DFT results

Sc2Tl in P63/mmc by DFT (PBE) -> mean atomic volume 23 Å³ per atom
TiCu4Te2 in No. 166 by rev-vdW-DF2 -> mean atomic volume 18 Å³ per atom
MnTcO3 in No. 2 by r2SCAN+U+rVV10 -> mean atomic volume 11 Å³ per atom
Nb3InH in No. 40 by r2SCAN meta-GGA -> mean atomic volume 16 Å³ per atom
Ta2ReB2 in No. 127 by r2SCAN meta-GGA -> mean atomic volume 12 Å³ per atom
Mn2FeOF5 in No. 31 by r2SCAN+U -> mean atomic volume 12 Å³ per atom
LuCu2ScS4 in No. 6 by r2SCAN meta-GGA -> mean atomic volume 19 Å³ per atom
V7O8 in No. 5 by r2SCAN+U -> mean atomic volume 10 Å³ per atom
YBiCl6 in P-3 by r2SCAN+rVV10 -> mean atomic volume 24 Å³ per atom
Cs2SbCl6 in No. 225 by DFT (PBE) -> mean atomic volume 35 Å³ per atom
chalcopyrite CuAlS2 by r2SCAN+rVV10 -> mean atomic volume 18 Å³ per atom; vs experiment: volume = 18.57 Å³/atom (diffraction)
Mo3CrCo2B4 in No. 5 by r2SCAN meta-GGA -> mean atomic volume 10 Å³ per atom
BaMn2P2 in No. 139 by r2SCAN+rVV10 -> mean atomic volume 21 Å³ per atom; vs experiment: volume = 21.29 Å³/atom (diffraction)
Er3Ni2Al2Si2 in No. 38 by r2SCAN meta-GGA -> mean atomic volume 19 Å³ per atom
FeAuF4 in No. 12 by PBE+U -> mean atomic volume 18 Å³ per atom
CsK2VS4 in P-4 by r2SCAN+rVV10 -> mean atomic volume 30 Å³ per atom
Na3Pb5 in I-42d, no spin by r2SCAN meta-GGA -> mean atomic volume 29 Å³ per atom
Na23Tb3Mn10O36 in No. 1 by r2SCAN+U -> mean atomic volume 11 Å³ per atom
Cs2AgFeBr6 in No. 164 by r2SCAN+rVV10 -> mean atomic volume 32 Å³ per atom
RbHgScF6 in Amm2 by r2SCAN+rVV10 -> mean atomic volume 19 Å³ per atom
LiRhSi2O6 in C2/c by r2SCAN+rVV10 -> mean atomic volume 10 Å³ per atom
Ni2SiP3 in No. 6 by DFT-LDA -> mean atomic volume 13 Å³ per atom
Rb2MgCrF6 in No. 36 by r2SCAN+U -> mean atomic volume 14 Å³ per atom
LaMn2Si2 in No. 139 by r2SCAN meta-GGA -> mean atomic volume 18 Å³ per atom; vs experiment: volume = 17.96 Å³/atom (diffraction)
Co2O3 in No. 70 by r2SCAN+U -> mean atomic volume 9 Å³ per atom
RbYTe2 in P63/mmc by r2SCAN+rVV10 -> mean atomic volume 37 Å³ per atom
KMnO2 in Pmn21 by PBE0 -> mean atomic volume 13 Å³ per atom
ScZrIn2 in No. 123 by r2SCAN meta-GGA -> mean atomic volume 22 Å³ per atom
Li4NiSn in No. 191 by r2SCAN meta-GGA -> mean atomic volume 15 Å³ per atom
MgCuP in F-43m by r2SCAN meta-GGA -> mean atomic volume 16 Å³ per atom
FeRh3 in No. 139 by r2SCAN meta-GGA -> mean atomic volume 14 Å³ per atom
AlZrF7 in No. 74 by DFT (PBE) -> mean atomic volume 16 Å³ per atom